First-principles data

Formula & Symmetry & Method & Result & experiment \\
\hline
FeSiO3 & Pbca & r²SCAN+D4 & site-resolved spin magnetic moment of Fe 3.46 μ_B & - \\
Cs2ZnSn3Se8 & P212121 & PBEsol & volume per atom 32.1 Å³ per atom & volume = 32.44 Å³/atom (293 K, diffraction) \\
LuNiC2 & Amm2 & r²SCAN+rVV10 & v$_{L}$ 5.94 km s⁻¹; shear wave velocity 3.45 km s⁻¹; Debye temp. 503 K & LuNiC2 (monoclinic CDW superstructure, Cm): Debye temperature = 500 K (single crystal, calorimetric, low temperature specific heat) \\
CsCl-type LuPd & Pm-3m & LAK & formation energy per atom -0.81 eV per atom & - \\
1T-PtS2 & P-3m1 & HSE06+D3 & formation energy per atom -0.42 eV per atom & formation enthalpy = -26.7 kcal/mol (CdI2 type, 298 K) \\
Sc5Ga3 & P63/mcm & vdW-DF2 & formation energy per atom -0.43 eV per atom & formation enthalpy = -475 kJ/mol (give or take 0.021, by high-temperature direct synthesis calorimetry) \\
tetragonal potassium superoxide & I4/mmm, tetragonal & r2SCAN & atomization energy per atom 3.12 eV per atom & - \\
CeWO$_{4}$Cl & Pc, monoclinic & RPBE & net magnetization 0.11 μB/atom & - \\